Simulation summary

α-germanium selenide, 2D slab, layer count 2 by DFT-LDA -> calculated smallest direct gap 0.960 eV [lab value: GeSe (Pnma): smallest direct gap = 1.52 eV (nanostructure, 4 layers, diffuse reflectance)]
CsRbH2 (R-3m), (11-20) surface, 11.0 Å film by HSE06@PBE -> calculated smallest direct gap 2.958 eV
(11-20)-oriented wurtzite gallium arsenide surface (P6_3mc), 4.0 Å thick film by vdW-DF-C09 -> calculated smallest direct gap 1.795 eV [lab value: bulk GaAs (zincblende, F-43m): band gap = 1.43 eV]
3C-silicon carbide by DFT (PBEsol) -> calculated smallest direct gap 4.442 eV [lab value: smallest direct gap = 6.0 eV (cubic, 300 K)]
(11-20)-oriented MgPbSe2 surface (R-3m), 6.1 Å thick film by HSE06@PBE -> calculated smallest direct gap 0.808 eV
(010)-oriented ZrGe2SiO8 surface (Cmmm), 9.6 Å thick film by DFT (PBEsol) -> calculated smallest direct gap 1.692 eV
ordered Cd0.2Zn0.8Te (R3m) by DFT-LDA -> calculated smallest direct gap 0.889 eV
(11-20)-oriented 15R-zinc sulphide surface, 5.7 Å thick film by HSE06+D4 -> calculated smallest direct gap 3.851 eV [lab value: bulk ZnS (sphalerite, F-43m): band gap = 3.6 eV]
(11-20)-oriented ordered ZnSe0.2Te0.8 surface (R3m), 6.4 Å thick film by r2SCAN+D3(BJ) -> calculated smallest direct gap 2.260 eV
monoclinic InSe (C2/m), sheet, 3 layers by HSE06@PBE -> calculated smallest direct gap 2.128 eV [lab value: bulk InSe (rhombohedral, R3m): smallest direct gap = 1.35 eV]
neighborite (sodium magnesium fluoride) by HSE06@PBE -> calculated smallest direct gap 9.330 eV
CdZnSeTe (R3m) by HSE06@PBE -> calculated smallest direct gap 1.349 eV
(111)-oriented α-lithium oxide surface, 13.2 Å thick film by RPBE (remark: doubtful) -> calculated smallest direct gap 3.560 eV
Al2GaP3 (Imm2) by DFT (PBE) -> calculated smallest direct gap 1.944 eV
ordered PtS0.5Se1.5 (Pm), 2D slab, layer count 2 by optB88-vdW -> calculated smallest direct gap 1.026 eV
(001)-oriented GaScO3 surface (Pnma), 7.5 Å thick film by DFT (PBEsol) -> calculated smallest direct gap 2.875 eV
(110)-oriented boron nitride surface (F-43m), 7.7 Å thick film by DFT (PBEsol) -> calculated smallest direct gap 2.985 eV [lab value: BN (hexagonal layered, P63/mmc): smallest direct gap = 6.36 eV (film, 300 K, photocurrent excitation spectroscopy)]
(11-20)-oriented ordered AlP0.5As0.5 surface (R3m), 7.9 Å thick film by PBE0@PBE -> calculated smallest direct gap 2.936 eV
(100)-oriented Ga2InN3 surface (Cmc2_1), 9.9 Å thick film by HSE06@PBE -> calculated smallest direct gap 2.347 eV
(010)-oriented AlNaK2As2 surface (Ibam), 22.7 Å thick film by DFT-LDA -> calculated smallest direct gap 1.024 eV
Sn2PbSeTe2 (P3m1), (11-20) surface, 8.8 Å film by rSCAN -> calculated smallest direct gap 0.907 eV
(110)-oriented chalcopyrite zinc tin phosphide surface, 4.0 Å thick film by DFT (PBEsol) -> calculated smallest direct gap 1.467 eV [lab value: bulk ZnSnP2 (I-42d): band gap = 1.62 eV]
Si2GeSn (R3m), (11-20) surface, 8.2 Å film, hydrogen-capped by r2SCAN meta-GGA -> calculated smallest direct gap 1.364 eV
wurtzite GaSb (P63mc), (11-20) surface, 6.6 Å film by revPBE -> calculated smallest direct gap 1.014 eV [lab value: GaSb (P63mc): band gap = 0.84 eV (nanostructure, monochromated valence EELS onset)]